First-principles data

When unstrained RuSi0.5Ge0.5 (alloy, P213) is measured, the band gap is 0.2 eV (electrical transport). According to HSE06@PBE, Ru2GeSi (P21) (-1.6% uniaxial strain along [010]) (remark: doubtful: the step to a band edge, which was taken from another method's bands, may not hold here) has a calculated band gap of 0.17 eV.

At the HSEsol level, monoclinic Bi₄AsTe₄I (C2/m) (+3% biaxial strain in the (100) plane, other dimensions held) (remark: doubtful: the step to a band edge, which was taken from another method's bands, may not hold here) shows a calculated band gap of 0.00 eV.

At the HSE level, rhombohedral ordered GeSe₀.₄Te₀.₆ (R3̄m) shows a calculated band gap of 0.46 eV.

Experimentally, unstrained NiPSe3 (C2/m) has an optical gap of 1.2 eV. According to r²SCAN+rVV10, NiPSe3 (R3) (+1.5% biaxial strain in the (0001) plane, other dimensions held) has a calculated band gap of 1.25 eV.